Simulation summary

BaSm2CoO5 in Immm by r2SCAN+U shifted to the HSE06 gap → index of refraction along a at a wavelength of 589 nm 2.11, b-axis refractive index at 589 nm 2.08, refractive index at 589 nm for light polarized along c 2.10
triclinic C25H32F6NO2PRu in P1, #1 by r2SCAN+rVV10 shifted to the HSE06 gap → n(589 nm) at 54° from c 1.72, n(589 nm) at 37° from c 1.76, RI at 589 nm (vibration direction 31° from a) 1.81
C4H12N2NiO6S2 in P21/c by r2SCAN+rVV10 shifted to the HSE06 gap → b-axis refractive index at 589 nm 1.60, index of refraction at 589 nm approximately perpendicular to the bc-plane 1.61, n(589 nm) at 5° from c 1.62
trigonal BaAg2(CO3)2 in P-3, #147 by r2SCAN+rVV10 shifted to the HSE06 gap → ordinary refractive index at 589 nm 1.80, refractive index at 589 nm for light polarized along c 1.66
monoclinic ZnFe2(SeO3)4 in Pc, #7 by r2SCAN+U shifted to the HSE06 gap → n(589 nm) at 26° from c 2.00, b-axis refractive index at 589 nm 2.01, RI at 589 nm (vibration direction 23° from a) 2.04
rhombohedral BiAuSe2 in R-3m, #166 by r2SCAN+rVV10 shifted to the HSE06 gap → ordinary refractive index at 589 nm 4.00, refractive index at 589 nm for light polarized along c 3.86
orthorhombic BaCu2ZrS4 in I222, #23 by r2SCAN shifted to the HSE06 gap → index of refraction along a at a wavelength of 589 nm 2.69, b-axis refractive index at 589 nm 2.65, refractive index at 589 nm for light polarized along c 2.78
Li6CuF8 in I4/mmm by r2SCAN shifted to the HSE06 gap → ordinary refractive index at 589 nm 1.41, refractive index at 589 nm for light polarized along c 1.39
LiSi2As3 in Cc by r2SCAN shifted to the HSE06 gap → b-axis refractive index at 589 nm 3.62, RI at 589 nm (vibration direction 8° from a) 3.69, principal refractive index at 589 nm (axis nearly normal to the ab plane) 3.82
orthorhombic Cs2KCoF6 in Immm, #71 by r2SCAN+U shifted to the HSE06 gap → index of refraction along a at a wavelength of 589 nm 1.55, b-axis refractive index at 589 nm 1.55, refractive index at 589 nm for light polarized along c 1.54
monoclinic slaked lime in P2_1/c, #14 by r2SCAN shifted to the HSE06 gap → n(589 nm) at 14° from c 1.64, b-axis refractive index at 589 nm 1.65, RI at 589 nm (vibration direction 29° from a) 1.66; vs observed: Ca(OH)2 (P-3m1): refractive index = 1.574 (at 589 nm, in the basal plane)
Ba3In2O5Se in P4/mmm by r2SCAN shifted to the HSE06 gap → ordinary refractive index at 589 nm 2.19, refractive index at 589 nm for light polarized along c 2.35
NdSBr in P21/c by r2SCAN+rVV10 shifted to the HSE06 gap → index of refraction at 589 nm approximately perpendicular to the bc-plane 2.24, n(589 nm) at 4° from c 2.37, b-axis refractive index at 589 nm 2.40
triclinic C9H7IN2O in P-1, #2 by r2SCAN+rVV10 shifted to the HSE06 gap → index of refraction at 44° to the b-axis for a wavelength of 589 nm 1.57, RI at 589 nm (vibration direction 54° from a) 2.02, n(589 nm) at 37° from c 2.13
rhombohedral CaIrF6 in R-3, #148 by r2SCAN shifted to the HSE06 gap → ordinary refractive index at 589 nm 1.66, refractive index at 589 nm for light polarized along c 1.82
tetragonal Cs2TcIBr5 in I4mm, #107 by r2SCAN+rVV10 shifted to the HSE06 gap → ordinary refractive index at 589 nm 2.22, refractive index at 589 nm for light polarized along c 2.37